Calculated properties

r²SCAN+rVV10 run on Pr9In2As8 in R-3m finished: mean atomic volume = 28 Å^3/atom
r²SCAN+rVV10 run on CsSeS in #14 finished: mean atomic volume = 34 Å^3/atom
r²SCAN+rVV10 run on pyrite-type PtSb2 in Pa-3 finished: mean atomic volume = 23 Å^3/atom; vs experiment: volume 22.28 Å³/atom (diffraction)
hybrid DFT (HSE06) run on calcium iridium copper arsenide (Ca6IrCu5As6) in #189 finished: mean atomic volume = 20 Å^3/atom
DFT (r2SCAN) run on KBaAlMoO6 in #216 finished: mean atomic volume = 12 Å^3/atom
DFT (r2SCAN) run on Ba2Zr2Al7Bi intermetallic in #164 finished: mean atomic volume = 27 Å^3/atom
DFT (r2SCAN) run on Ti3TaO3N in P-62m finished: mean atomic volume = 11 Å^3/atom
DFT (r2SCAN) run on NaAlC in P4/nmm finished: mean atomic volume = 13 Å^3/atom
hybrid DFT (HSE06) run on lithium copper zinc telluride (LiCuZnTe2) in #8, no spin finished: mean atomic volume = 25 Å^3/atom
r²SCAN+rVV10 run on Ge in P222 finished: mean atomic volume = 23 Å^3/atom; vs experiment: Ge (Fd-3m): volume 22.64 Å³/atom (298 K, diffraction)
DFT (r2SCAN) run on SrCu2O2 in Immm finished: mean atomic volume = 20 Å^3/atom
r²SCAN+rVV10 run on W3Mo2O15 in P21/m finished: mean atomic volume = 12 Å^3/atom